First-principles data

crystal & space group & case & method & remark & result & measured \\
\hline
Hf$_4$ZnC$_2$P & P-6m2, No. 187 & - & AM05 & - & density of electronic states g(E) within roughly 0.2 eV on either side of the Fermi level 0.515 states/eV per atom & - \\
HgSnSe & Cmme & -1% biaxial strain in the (001) plane & r²SCAN+rVV10 & - & mean atomic volume 26.0 Å^3/atom & - \\
WNb3Si3Ge & Pm & - & HSE06 & doubtful: it includes the strain energy of another functional's geometry & E$_{form}$ -0.27 eV per atom & - \\
Zr$_3$Ta$_2$Al & Cmmm, No. 65 & - & AM05 & doubtful: it includes the strain energy of another functional's geometry & energy relative to the composition-weighted average of Ta$_5$Al and Zr$_5$Al in their Cmmm forms 104.0 meV per atom & - \\
CaAlInO$_4$ & P2$_1$/m, No. 11 & - & LDA & - & mean atomic volume 11.8 Å^3/atom & - \\
ScZrN & P-6m2 & -0.75% biaxial strain in the (11-20) plane & PBEsol & without LO-TO splitting & highest optical phonon frequency at Γ 563 cm⁻¹ & - \\
Y$_2$O$_2$Se (yttrium oxyselenide) & P-3m1, No. 164 & - & HSE06 & - & theoretical energy gap 3.22 eV & - \\
Li$_2$Mg$_2$TlGaO$_6$ & C2, No. 5 & (001) in-plane biaxial strain of -0.75% & DD-r²SCANH & - & theoretical lowest direct band-gap energy E$_{dir}$ 4.714 eV & - \\
Sc$_2$Se & I4/mmm, No. 139 & - & r2SCAN & without LO-TO splitting & highest optical phonon frequency at Γ 299 cm⁻¹ & - \\
CaBi & P63/mmc & - & HSE06 & - & density of electronic states g(E) within roughly 0.4 eV on either side of the Fermi level 0.241 states/eV per atom & - \\
Al$_3$As$_2$N & Cmc2$_1$, No. 36 & - & PET-OMat-S+D3(BJ) (machine-learned potential) & - & mean atomic volume 17.5 Å^3/atom & - \\
Sn$_2$PbSi & C2, No. 5 & - & LDA & - & bulk modulus 50 GPa & - \\
Pd2AgSb & Fm-3m & - & MACE-MPA-0 (machine-learned potential) & - & E$_{form}$ -0.31 eV per atom & - \\
Cd6TeS4Se & Cm & - & HSE06 & - & theoretical lowest direct band-gap energy E$_{dir}$ 1.870 eV & - \\
NaTaSe2 & P-6m2 & - & PET-OMat-S+D3(BJ) (machine-learned potential) & - & mean atomic volume 19.7 Å^3/atom & - \\
WZ aluminum arsenide & - & -2.4% axial strain in the [0001] direction & PBEsol & - & E$_{strain}$ 5.537 meV per atom; axial stress under uniaxial loading (tensile positive) -3.192 GPa & - \\
MgY$_2$Ni$_2$ & Immm, No. 71 & 1.5 GPa & PET-OMat-S (machine-learned potential) & without LO-TO splitting & highest optical phonon frequency at Γ 280 cm⁻¹ & - \\
BaAu$_2$GaGe & I-4m2, No. 119 & (110) in-plane biaxial strain of -2.25% & r²SCAN+SOC & - & mean atomic volume 22.7 Å^3/atom & - \\
Ba$_4$AsSbBr$_2$ & P2/m, No. 10 & - & r2SCAN & - & mean Ba–neighbor distance (6 nearest neighbors) 3.452 angstrom & - \\
ordered Ti$_3$ZnAl$_{0.5}$In$_{1.5}$ & I4mm, No. 107 & - & r²SCAN+SOC & doubtful: it includes the strain energy of another functional's geometry & energy relative to the composition-weighted average of Ti$_3$ZnAl$_2$ and Ti$_3$ZnIn$_2$ in their P4/mmm forms 6.373 meV per atom & - \\
HfNb$_3$C$_4$ & Pm-3m, No. 221 & - & RPA@r²SCAN & - & E$_{form}$ -0.75 eV per atom & - \\
Y$_2$Co$_2$CSi$_2$ & C2/m, No. 12 & 1.5 GPa & PBEsol & - & mean atomic volume 14.7 Å^3/atom & - \\
AgAlSe$_2$ (silver aluminium selenide) & P3m1, No. 156 & +1.5% [1-100] uniaxial strain, lateral dimensions fixed & PBE0 & - & theoretical energy gap 2.53 eV & unstrained AgAlSe2 (I-42d): band gap = 2.7 eV (powder, diffuse reflectance) \\
Y$_3$NiAl$_5$ & P-62m, No. 189 & - & SevenNet-0 (machine-learned potential) & without LO-TO splitting & highest optical phonon frequency at Γ 288 cm⁻¹ & - \\